Computed values

Calculations on zinc-blende GaSb in F-43m (+1% biaxial strain in the (001) plane) with HSE06 yield a calculated band gap of 0.63 eV. In the lab, unstrained GaSb (zinc blende, F-43m) shows a band gap of 0.73 eV (300 K, direct). Calculations on tetragonal MoCs2F5 in P4/mmm ((001)-plane biaxial strain: +1.5%, cell clamped out of plane) with r2SCANh (remark: not the ground state) yield a calculated band gap of 3.05 eV. Calculations on tetragonal Ag4Pd2Ca in I4/mmm with HSE06 yield a calculated band gap of 0.00 eV. With PBEsol, we obtain for Sr2PdAg in P4/mmm a calculated band gap of 0.00 eV. Calculations on orthorhombic W4Si3C in Fmm2 with AM05 yield a calculated band gap of 0.00 eV. Calculations on orthorhombic Mg3STe2 in Imm2 with HISS+SOC yield a calculated band gap of 3.16 eV. With B3PW91, we obtain for hexagonal NaGeAs in P63mc (lattice fixed to that of NaGeP) a calculated band gap of 1.52 eV. Calculations on NaLa2TaS6 in P21/c with r2SCAN+D3(BJ)-ATM yield a calculated band gap of 1.54 eV. With GW (G0W0 from r2SCAN), we obtain for orthorhombic ZnPbSe2 in Pmn21 (lattice fixed to that of HgZnSe2) (remark: doubtful: a control may not isolate what it is meant to, or may not be quite as described) a calculated band gap of 1.10 eV. Calculations on hexagonal calcium zinc oxysulfide in P63mc (ε_[11-20] = -1.5%, uniaxial) with LDA yield a calculated band gap of 2.99 eV. Measurements on CaZnOS (P63mc) find an optical gap of 4.5 eV (the peak of the host exciton's band, not its onset, at 10 K, by luminescence excitation spectroscopy, on a powder). Calculations on tetragonal RuMo2V3 in P4/mmm with HSE06 yield a calculated band gap of 0.00 eV. Calculations on rhombohedral ZnMgO2 in R-3m (ε_[0001] = +1.6%, uniaxial) with PBEsol yield a calculated band gap of 2.16 eV. As measured, ZnMgO2 (alloy, P63mc) has a band gap of 4.5 eV (film).